First-principles data

tetragonal MgMnS<sub>2</sub> (P-4m2, no. 115) was studied in r2SCAN, where its bulk elastic modulus equals 60 GPa. Within r2SCAN, Mg2Fe3Si3N8 (P-4) is found to have an average volume per atom of 10.7 Å³/atom. monoclinic CoGeTe (P2<sub>1</sub>/c, no. 14) was studied in r2SCAN+rVV10, where its average volume per atom equals 17.7 Å³/atom. orthorhombic MgCd<sub>2</sub>S<sub>3</sub>(100) (Cmc2<sub>1</sub>, no. 36) was studied in r2SCAN, where its E<sub>surf</sub> equals 0.45 J m-2. Within r2SCAN, orthorhombic Cs<sub>3</sub>VSe<sub>4</sub> (Pnma, no. 62) (temperature: 300) is found to have a κ<sub>L</sub>,c(300 K) from DFT (r2SCAN) + phonon BTE of 0.19 W/m·K. monoclinic KFePtO<sub>4</sub> (P2/c, no. 13) was studied in r2SCAN+U, where its magnetization M equals 0.00 Bohr magnetons per atom. tetragonal MnTiVO<sub>4</sub> (P4<sub>1</sub>22, no. 91) was studied in r2SCAN+U, where its calculated Kane parameter E<sub>p</sub> for the transition across the lowest direct bandgap equals 0.01 eV, its calculated energy of the absorption threshold above the fundamental gap equals 0.08 eV, its Δn(589 nm) equals 0.192 and its refractive index at a wavelength of 589 nm equals 1.53. Na4PdAu3 (Im-3m) was studied in r2SCAN, where its magnetization M equals 0.00 Bohr magnetons per atom. Within r2SCAN+rVV10, tetragonal CsAu<sub>5</sub>Ga<sub>8</sub> (P4/mmm, no. 123) is found to have a magnetization M of 0.00 Bohr magnetons per atom. Within r2SCAN+rVV10, tetragonal In<sub>2</sub>BiTe(210) (P4/mmm, no. 123) is found to have a vacuum work function of 4.33 eV. Within r2SCAN, the (140) surface of Cs6TlGaSb4 (P-1) is found to have an E<sub>surf</sub> of 0.21 J m-2. The (114) surface of Bi8SiF6 (I4mm) was studied in r2SCAN (remark: perhaps lowered by a distortion), where its E<sub>surf</sub> equals 0.02 J m-2. Within r2SCAN, the (0001) surface of LiMnRu8 (P-6m2) is found to have a vacuum work function of 2.13 eV. Within r2SCAN, hexagonal LuGa<sub>3</sub> (P6<sub>3</sub>/mmc, no. 194) is found to have a theoretical density of 8.73 g/cm³, a decomposition energy (negative if stable) of 12 meV per atom, a cohesive energy of the solid of 3.69 eV/atom and a D(E<sub>F</sub>) of 0.23 per eV per atom. monoclinic Cs<sub>2</sub>Rb<sub>2</sub>KTlCd<sub>2</sub>Ga<sub>2</sub>Se<sub>8</sub> (P2<sub>1</sub>, no. 4) (temperature: 300) was studied in r2SCAN, where its κ<sub>L</sub>,c(300 K) from DFT (r2SCAN) + phonon BTE equals 0.21 W/m·K. Within r2SCAN+rVV10, CaTiSiO5 (C2/c) is found to have a magnetization M of 0.00 Bohr magnetons per atom. Within HSE06+D3, hexagonal molybdenum(IV) selenide (P6<sub>3</sub>/mmc, no. 194) is found to have a heat of formation of -0.76 eV/atom. Measurements on it find a formation enthalpy of -234.2 kJ/mol (powder, 298.15 K, fluorine-combustion calorimetry). Within r2SCAN, trigonal VFe<sub>2</sub>Al<sub>3</sub> (P-3m1, no. 164) is found to have a modulus of rigidity of 71 GPa and a modulus of elasticity in tension of 180 GPa. orthorhombic MgAl<sub>2</sub>SiAs<sub>4</sub>(230) (Pmn2<sub>1</sub>, no. 31) was studied in r2SCAN, where its E<sub>surf</sub> equals 0.72 J m-2. Within r2SCAN, tetragonal Sc<sub>4</sub>FeRu<sub>4</sub>Rh(100) (P4/m, no. 83) is found to have an E<sub>surf</sub> of 2.17 J m-2. Within Boltzmann equation in PET-OMat, on a structure that the potential relaxed and DFT didn't, orthorhombic Ca<sub>2</sub>VO<sub>4</sub>Cl (Pbcm, no. 57) (temperature: 300) is found to have a relative coherence contribution to the lattice thermal conductivity at room temperature (BTE, machine-learned potential) of 41.16 %, a four-phonon scattering rate normalized to the total rate for heat-carrying phonons at room temperature (BTE with MLP force constants) of 14.3 %, a phonon mean free path at 50% cumulative lattice thermal conductivity at room temperature (BTE, machine-learning potential) of 2.5 nm, a phonon thermal conductivity along a at room temperature from the BTE with MLIP force constants of 0.99 W/m·K, a κ<sub>L</sub> along b at room temperature (BTE, MLIP) of 1.71 W/m·K and a lattice thermal conductivity along the c axis at room temperature (BTE, MLIP) of 1.38 W/m·K. Within HSE06, rhombohedral GeSbPSe (R3m, no. 160) is found to have a calculated bandgap of 0.00 eV. Within r2SCAN, tetragonal Sr<sub>2</sub>TeF<sub>2</sub>(102) (I4/mmm, no. 139) is found to have an E<sub>surf</sub> of 0.56 J m-2. Pt3Ga2 (R-3c) was studied in PBEsol, where its modulus of rigidity equals 38 GPa and its modulus of elasticity in tension equals 108 GPa. The (001) surface of K3WN3 (C2/m) was studied in r2SCAN, where its E<sub>surf</sub> equals 0.48 J m-2. trigonal BiTh<sub>3</sub>Te<sub>2</sub> (P-3m1, no. 164) (spin-orbit: if heavy) was studied in the bands' velocities (r2SCAN, with PBEsol's spin-orbit correction), where its plasma energy ħω_p calculated with r2SCAN, including any SOC shift equals 3.81 eV. Ni7O8 (Fm-3m) (double counting: following, bands: r2scan, kelvin: 600, wavelength: 633) was studied in r2SCAN+DMFT at 600 K with no U on the anions, where its reflectance at a wavelength of 633 nm from dynamical mean-field theory equals 20 %, its α<sub>DMFT</sub>(λ = 633 nm) equals 10.0 per μm, its E(α = 5 μm⁻¹) in DMFT (insulator) equals 1.5 eV and its DMFT solar absorptance of an insulating film 200 nm thick equals 72 %. orthorhombic MgCr<sub>2</sub>O(PO<sub>4</sub>)<sub>2</sub> (Pnma, no. 62) was studied in r2SCAN+U (remark: the magnetic order is undecided), where its largest atomic magnetic moment equals 2.46 μ_B, its magnetic polarization J equals 0.45 T and its E(lowest non-FM order) − E(FM) equals 0.0 meV per magnetic atom. trigonal Ti<sub>2</sub>Ta<sub>6</sub>O<sub>11</sub> (P-3m1, no. 164) was studied in r2SCAN+U, where its average volume per atom equals 12.2 Å³/atom. Sr2CaNb4O8Te (P21/m) (temperature: 300, mass of: Ca, mass: 137.3) was studied in Boltzmann equation in r2SCAN, with Ca's mass set to 137.3, where its κ<sub>l</sub>,avg (300 K, BTE, r2SCAN, mass of one element modified) equals 8.96 W/m·K, its maximum directional κ<sub>L</sub> at room temperature from the r2SCAN phonon Boltzmann transport equation with one element's mass modified equals 12.51 W/m·K, its lattice thermal conductivity along the least conductive direction at room temperature (BTE, r2SCAN, one element's atomic mass modified) equals 1.92 W/m·K, its lattice thermal conductivity anisotropy κ<sub>max</sub>/κ<sub>min</sub> at room temperature with one element's mass changed (BTE, r2SCAN) equals 6.53, its direction-averaged κ<sub>L</sub> at room temperature without isotope scattering (r2SCAN phonon BTE, modified atomic mass for one element) equals 9.04 W/m·K and its mean phonon Γ/ω at room temperature (r2SCAN BTE, atomic mass of one species altered) equals 0.87 %. hexagonal ordered Zr<sub>0.5</sub>Ti<sub>0.5</sub> (P-6m2, no. 187) was studied in G₀W₀@r2SCAN, where its G0W0 quasiparticle lifetime of electrons 2 eV above the Fermi level equals 2.6 fs, its hot-electron inelastic mean free path at 2 eV calculated with G0W0 equals 0.9 nm, its hot-electron inelastic mean free path at 5 eV calculated with G0W0 equals 0.4 nm, its τ<sub>h</sub> at 2 eV (G₀W₀) equals 2.8 fs and its G0W0 hole inelastic mean free path at 2 eV equals 0.9 nm. MgCu5Cd4 (P4/mmm) was studied in r2SCAN, where its heat of formation equals 0.03 eV/atom.